Calculated properties

## FrYS2 in P63/mmc, hexagonal
HSE06 hybrid DFT results
calculated smallest direct gap: 3.466 eV

## Ba2MgSe2Cl2 in I4/mmm
r²SCAN+rVV10+SOC results
calculated smallest direct gap: 2.793 eV

## Ba3TaN3 in Cmcm
HSE12s results
calculated smallest direct gap: 1.040 eV

## Mg2C3 in C2/m, -1.5% biaxial strain in the (100) plane
HISS results
calculated smallest direct gap: 3.792 eV
energy relative to the unstrained structure: 2.411 meV atom⁻¹
mean in-plane stress σ∥ (positive = tensile): -2.466 GPa

## CsAsF6 in R-3m, rhombohedral
HSE06@PBE results
calculated smallest direct gap: 7.679 eV

## ordered RbCl0.25Br0.75 in Pm-3m, cubic, ε_[110] = -1.2%, uniaxial
DD-RSH-CAM results
calculated smallest direct gap: 7.875 eV

## KLaSn2O6 in Imm2, orthorhombic
RS-DDH results
calculated smallest direct gap: 3.936 eV

## CsYCdCl6 in P312, trigonal
DFT-LDA results
calculated smallest direct gap: 3.928 eV

## KH2N in P21/m
HSE06 hybrid DFT results
calculated smallest direct gap: 3.743 eV

## CaPdO3 in P63mc, hexagonal, constrained to the BaPdO3 lattice
DSH results
calculated smallest direct gap: 5.110 eV

## NaLuO2 in P63/mmc
B3LYP results
calculated smallest direct gap: 5.713 eV

## InAlWO6 in P-31c, trigonal
HSE06 hybrid DFT results
calculated smallest direct gap: 4.313 eV

## Sn3MgSe2Te2 in R3m, on the lattice of Pb3MgSe2Te2
HSE06 hybrid DFT results
calculated smallest direct gap: 0.452 eV

## CdHg4Zn3Te8 in P3m1, trigonal
HSE12s results
calculated smallest direct gap: 0.692 eV

## BaZrO3 in P63/mmc, hexagonal
GW (G₀W₀@PBEsol) results
calculated smallest direct gap: 4.722 eV
observed: BaZrO3 (cubic perovskite, Pm-3m): smallest direct gap = 5.3 eV (Gamma-Gamma)

## Mg2Hg3Zn3Se8 in P3m1, trigonal, constrained to the Mg2Hg3Zn3S8 lattice
MS0 results
calculated smallest direct gap: 0.366 eV

## Ba3Lu4O9 in R3, rhombohedral, ε_[1-100] = +0.75%, uniaxial
DFT (PBEsol) results
calculated smallest direct gap: 3.414 eV
observed: unstrained Ba3Lu4O9 (R3): band gap = 5.64 eV (powder, diffuse reflectance)

## TiAuGa in F-43m, cubic
TPSSh results
calculated smallest direct gap: 1.288 eV

## Ba2GeS4 in Ama2, orthorhombic
HSE06 hybrid DFT results
calculated smallest direct gap: 3.893 eV

## zinc-blende CdS in F-43m, cubic, ε_[001] = +0.5%, uniaxial
HSE06 hybrid DFT results
calculated smallest direct gap: 1.889 eV
observed: unstrained CdS (sphalerite, F-43m): band gap = 2.42 eV (298 K)

## Pb2CdS2Se in P3m1, trigonal
HSE12 results
calculated smallest direct gap: 1.350 eV
directionally averaged hole effective mass (harmonic mean): 0.405 mₑ

## LiI in P63mc, hexagonal
r2SCAN meta-GGA results
calculated smallest direct gap: 5.123 eV
observed: LiI (P63mc): optical gap = 6.12 eV (film, exciton spectrum)

## BaZnO2 in Cmcm, orthorhombic, +2% equibiaxial strain in (010)
DD-r²SCANH results
calculated smallest direct gap: 4.814 eV

## AlB2N3 in Cmc21, orthorhombic, +3% equibiaxial strain in (001)
B3LYP results
calculated smallest direct gap: 6.091 eV

## BeZn4SSe4 in R3m
HSE06 hybrid DFT results
calculated smallest direct gap: 2.741 eV
directionally averaged hole effective mass (harmonic mean): 0.345 mₑ

## ordered In0.5Al0.5N in P3m1, trigonal, pressure: 5 GPa
DFT-LDA results
calculated smallest direct gap: 1.104 eV
observed: In0.5Al0.5N (alloy, wurtzite, P63mc): optical gap = 2.56 eV (film, sputtered on sapphire, degenerate n-type 10^20-10^21 cm-3, Burstein-Moss shifted)

## ordered Sc0.5Ga0.5N in Cm, monoclinic, uniaxial strain ∥ [010]: +2%, transverse dimensions constant
DFT-LDA results
calculated smallest direct gap: 1.720 eV

## La2In2O2Se3S in Pmc21, orthorhombic
r²SCAN+D3(BJ) results
calculated smallest direct gap: 1.522 eV

## RbMgN3O6 in R3, rhombohedral
DD-r²SCANH results
calculated smallest direct gap: 7.092 eV

## Ga5NP4 in R3m, rhombohedral
HSE06 hybrid DFT results
calculated smallest direct gap: 0.308 eV
directionally averaged hole effective mass (harmonic mean): 0.227 mₑ

## VCoSi in F-43m
AM05 results
calculated smallest direct gap: 1.012 eV

## Ba4N2HI in R-3m, +0.75% uniaxial strain along [0001]
DFT (PBEsol) results
calculated smallest direct gap: 1.101 eV